formula & space group & theory & volume [Å³/atom] & experimental value \\
\hline
LS2 & C222$_{1}$, orthorhombic & r2SCAN & 10.7 & Li2Si2O5 (Ccc2): volume 11.23 Å³/atom (293 K, diffraction) \\
TiV$_{3}$ & P4/mmm, tetragonal & PBE & 14.4 & - \\
NaVWO$_{6}$ & P$\bar{1}$, triclinic & r2SCAN & 12.5 & - \\
U2ScSb3As2 & I4/mmm & r2SCAN+rVV10 & 24.7 & - \\
Ca$_{2}$ZrN$_{2}$ & P$\bar{3}$m1, trigonal & r2SCAN+rVV10 & 17.2 & - \\
K$_{2}$TcOF$_{4}$ & P4/mmm, tetragonal & r2SCAN & 17.0 & - \\
Sc3NiPd2Al3 & P-62m & r2SCAN & 16.9 & - \\
2H-lanthanum(II) bromide & - & r2SCAN+rVV10 & 33.8 & volume 33.71 Å³/atom (diffraction) \\
VMnOsGe & F$\bar{4}$3m, cubic & r2SCAN & 12.7 & - \\
Ca4EuO5 & P4/nmm & r2SCAN & 14.3 & - \\
Li2FeO3 & P-1 & r2SCAN+U & 8.6 & - \\
lanthanum scandium oxide & R$\bar{3}$c, rhombohedral & r2SCAN & 13.3 & LaScO3 (Pnma): volume 13.31 Å³/atom (diffraction) \\